Computed values

crystal & symmetry & case & observed & method & remark & result \\
\hline
ferroelectric orthorhombic ZrO$_{2}$ & - & at 8 GPa & ZrO2 (Pca21) at ambient pressure: volume 11.28 Å³/atom (diffraction) & DFT (PBE) & - & atomic volume 11 A^3/atom \\
CdZn$_{3}$S$_{2}$Se$_{2}$ & No. 156 & -1.2% biaxial strain in the (0001) plane & - & DFT (PBE) & - & atomic volume 23 A^3/atom \\
PrSbTe & No. 129 & - & - & DFT (PBE) & - & volumetric mass density 7.284 g/cm3; avg. NN distance r$_{NN}$ 3.166 Å; unit cell dimension a 4.373 Å; cell length c 9.307 Å; average Pr-site bond length (9 nearest neighbors) 3.294 Å \\
ZrMoGeSi$_{3}$ & No. 38 & -1.5% uniaxial strain along [100] & - & DFT (PBEsol) & - & largest Mo–ligand distance in the first coordination shell 2.755 Å; average lateral strain 0.266 % \\
AgCu$_{2}$Al$_{2}$ & No. 160 & - & - & SevenNet-l3i5 (machine-learned potential) & without LO-TO splitting & highest phonon wavenumber at q = 0 (without LO–TO splitting) 317 cm^-1 \\
InI & Cmcm & +1.6% uniaxial strain along [010] & - & HSE06@PBE & - & computed E$_{g}$ (direct) 1.813 eV \\
HgBe$_{4}$Te$_{5}$ & No. 82 & - & - & DFT (r2SCAN) & - & ΔE$_{f}$ -0.4 eV per atom \\
rock-salt TiN & No. 225 & +1.5% biaxial strain in the (001) plane & unstrained TiN (Fm-3m): volume 9.49 Å³/atom (diffraction) & PBE+D3(BJ)-ATM & - & atomic volume 10 A^3/atom \\
Pb4SSeTe2 & R3m & +1% biaxial strain in the (0001) plane & - & GFN1-xTB (tight binding) & - & total energy per atom referenced to zero strain 1.261 meV/atom; mean in-plane stress σ$_{∥}$ (positive = tensile) 0.770 GPa \\
LaBiAl$_{2}$O$_{6}$ & No. 44 & - & - & r²SCAN+rVV10 & doubtful: it includes the strain energy of another functional's geometry & ΔE$_{f}$ -3.1 eV per atom \\
ordered InP$_{0.5}$As$_{0.5}$ & No. 156 & -1.5% uniaxial strain along [0001] & - & GW (G0W0@PBE) & - & computed E$_{g}$ (direct) 0.688 eV \\
Sc2InN3 & P-3m1 & -1.2% biaxial strain in the (0001) plane & - & DFT (PBE) & without LO-TO splitting & highest phonon wavenumber at q = 0 (without LO–TO splitting) 619 cm^-1 \\